Crystal & Symmetry & Case & experiment & Theory & Remark & Result \\
\hline
CsNaO2Cl & Cm & - & - & LAK & - & electronic density of states near the Fermi level (within about 0.2 eV) 1.558 states/eV per atom \\
Sr2Ag & Pnnm & - & - & AM05 & without LO-TO splitting & maximum zone-center phonon frequency (no LO-TO splitting) 145 cm-1 \\
Ba2PdCuSb2 & P-6m2 & - & - & r²SCAN & - & enthalpy of formation -0.9 eV/atom \\
VF5 & P4/n & at 1.5 GPa & - & rVV10 & - & minimum optical phonon frequency ω_min at the Γ point (imaginary modes negative) 81.94 cm-1 \\
ordered PbGeP0.5As1.5 & C2 & - & - & GGA-PBEsol & - & V/N 25 Å3/atom \\
ZrTiPd & P4/nmm & - & - & GGA-PBEsol & without LO-TO splitting & maximum zone-center phonon frequency (no LO-TO splitting) 294 cm-1 \\
ordered AlP0.25As0.75 & Amm2 & - & - & GFN1-xTB (tight binding) & - & bulk modulus K 68 GPa \\
tungstic oxide & P-421m & (001)-plane biaxial strain: -0.75% & unstrained WO3 (P21/c): smallest direct gap 3.5 eV (direct optical gap, photoelectrochemical) & GGA-PBEsol & doubtful: the cell's symmetry or starting geometry may have kept it from a lower structure & calculated smallest valence-to-conduction band gap at the same k-point 0.570 eV \\
SrPbSe2 & C2/m & on the lattice of SrSnSe2 & - & HSE06 & - & calculated electronic band gap 1.3 eV \\
PbB2Se2S2 & C2 & - & - & LDA & doubtful & electron effective mass 0.32 mₑ \\
Cu2HgGeTe2SSe & Cm & +1.2% [001] uniaxial strain & - & GGA-PBEsol & - & minimum optical phonon frequency ω_min at the Γ point (imaginary modes negative) 30.92 cm-1 \\
galena (lead sulphide) & Fm-3m & - & highest zone-centre phonon 65.04 cm⁻¹ (300 K, zone-centre TO phonon) & MACE-MPA-0 (machine-learned potential) & without LO-TO splitting & maximum zone-center phonon frequency (no LO-TO splitting) 24 cm-1 \\